First-principles data

Formula & Space group & System & Method & Remark & Result & lab value \\
\hline
Ag2SnSbSe4 & P2/m & - & r2SCAN & - & shortest distance from Se to its first shell of neighbours 2.829 Å; longest distance from Se to its first shell of neighbours 2.890 Å & - \\
Fe5Ge & P-3m1, #164 & -1% (11-20) biaxial strain & PBEsol & doubtful & energy relative to the unstrained cell 2.802 meV/atom & - \\
Sr3Fe2O4Br2 & I4/mmm & - & PBEsol & - & bulk modulus 37 GPa & - \\
ordered ZrS1.5Se0.5 & Pm, #6 & - & r²SCAN+D3(BJ) & - & theoretical smallest direct gap 1.218 eV & - \\
CdHg2ZnTe4 & P-4m2 & - & HSE06 & - & volume 33.7 Å³/atom & - \\
orthorhombic ZnGeN2 & Pna21, #33 & +2% uniaxial deformation along [001], cell otherwise fixed & mBJ & - & hole mass (harmonic mean over directions) 0.723 m_e & - \\
C10H12N2 & Cc, #9 & at a pressure of 0.5 GPa & r²SCAN+D3(BJ) & - & volume 8.3 Å³/atom & C10H12N2 (Cc) at ambient pressure: volume = 8.86 Å³/atom (100 K, diffraction) \\
Sr2CaHf3O9 & Pm & - & r²SCAN+D3(BJ) & doubtful: it includes the strain energy of another functional's geometry & energy of formation -3.69 eV/atom & - \\
BaAuSn3 & I4mm, #107 & -3% (001) biaxial strain & revTPSS & - & density of states within about 0.2 eV of the Fermi level 0.245 states/eV per atom & - \\
PbTaNO2 & P4mm, #99 & - & HSE06 & - & energy of formation -1.58 eV/atom & - \\
Pd4ZnO8 & R-3m, #166 & - & LDA & - & density of states within about 0.4 eV of the Fermi level 0.553 states/eV per atom & - \\
CaZrSeO6 & P312 & - & HSE06 & - & mean electron mass 0.56 m_e & - \\
Ba2CaSb2 & P-3m1 & on the lattice of Ba2SrSb2 & HSE06 & - & theoretical band gap 0.81 eV & - \\
C4H8I4Sn & P-421c & +1% biaxial strain in the (110) plane & HSE06+D3 & - & theoretical smallest direct gap 4.245 eV & - \\
Au6InSb & I4/mmm, #139 & - & WC & - & density of states within about 0.2 eV of the Fermi level 0.286 states/eV per atom; shear modulus (Hill average) 21.76 GPa; Young's modulus (Hill average) 61.98 GPa; elastic constant C12 72.27 GPa; elastic constant C13 125.2 GPa; elastic constant C33 205.2 GPa & - \\
LaGaTeSe & Pm & - & HSE06 & - & theoretical band gap 1.06 eV & - \\